Calculated properties

crystal	symmetry	measured	theory	result
zinc-blende ZnO	-	band gap 3.27 eV (zinc blende)	BLYP	theoretical Eg^dir 0.727 eV
rock-salt CdS	Fm-3m	CdS (F-43m): volume 24.81 Å³/atom (diffraction)	DFT (PBE)	volume per atom 20.8 Å³/atom
YGa3N4	Pm-3m	-	r2SCAN meta-GGA	theoretical energy band gap 0.00 eV
Al2B2N3P	P3m1	-	rVV10	theoretical energy band gap 0.00 eV